First-principles data

TiSi in Cmmm, #65, uniaxial strain ∥ [001]: -1.2% / PBEsol / density of states within about 0.2 eV of the Fermi energy: 0.571 states/eV per atom / average Fermi velocity: 4.574 10⁵ m/s / strain-induced change in total energy: 1.234 meV per atom / uniaxial stress (+ tensile, − compressive): -2.182 GPa
ordered Hf₀.₅Ti₀.₅O₂ in Pc, #7 / PBE / ΔHf: -3.29 eV per atom; vs experimental value: HfTiO4 (orthorhombic alpha-PbO2 type, disordered, Pbcn): formation enthalpy -2034 kJ/mol (powder, 298 K, oxide-melt solution calorimetry with tabulated oxide enthalpies)
InS in I4/mcm, #140 / PBE / calculated band-gap energy: 0.20 eV; vs experimental value: InS (Pnnm): band gap 1.9 eV (single crystal, 300 K, optical measurements)
ordered MoSe₁.₅Te₀.₅ in P3m1, #156, +2.4% (0001) biaxial strain, out-of-plane dimension fixed / PBE+D3(BJ) / strain-induced change in total energy: 14.38 meV per atom / mean in-plane stress σ∥ (positive = tensile): 4.558 GPa
ordered InTe₀.₂₅S₀.₇₅, two-dimensional structure / PW91 (remark: doubtful) / conduction band minimum below the vacuum level: 3.91 eV
γ''-FeN, uniaxial [110] strain of +1.6%, laterally clamped / PBEsol (remark: without LO-TO splitting) / maximum zone-center phonon frequency (no LO-TO splitting): 638 cm^-1
SnTeSe in Cm, #8 / r2SCAN+rVV10 / density of states within about 0.4 eV of the Fermi energy: 0.324 states/eV per atom
PtTe₂, two-dimensional structure, biaxial in-plane strain ε = +2% / PBEsol (remark: without LO-TO splitting) / maximum zone-center phonon frequency (no LO-TO splitting): 178 cm^-1
MnCoSn2O6 in R3, +1.5% biaxial strain in the (0001) plane / rigid-ion Morse (force field) (remark: not the ground state) / V/N: 11.7 Å³ per atom
CuPt-ordered Al₀.₅Ga₀.₅As in R3m, #160 / GFN1-xTB (tight binding) / V/N: 22.8 Å³ per atom
SnC8Si in P1, P1 order with 80% unlike pairs / PBE (remark: doubtful) / harmonic average of the effective mass of holes over crystal directions: 0.715 mₑ
PtLi₂Sb in F4̄3m, #216 / PBE / B0: 79 GPa
ZrCl₄ in P2/c, #13 / LDA / V/N: 24.6 Å³ per atom; vs experimental value: volume 27.82 Å³/atom (diffraction)
LiBOTe in Pmm2 / PBEsol / V/N: 14.4 Å³ per atom
MnPS₃ in C2/m, #12 / LDA+U / largest local spin magnetic moment μ_spin: 4.341 Bohr magnetons; vs experimental value: ordered moment 4.43 μB (monoclinic layered, antiferromagnetic, for Mn, neutron powder diffraction)
cubic CsGeCl₃ in Pm3̄m, #221 / RPBE / B0: 22 GPa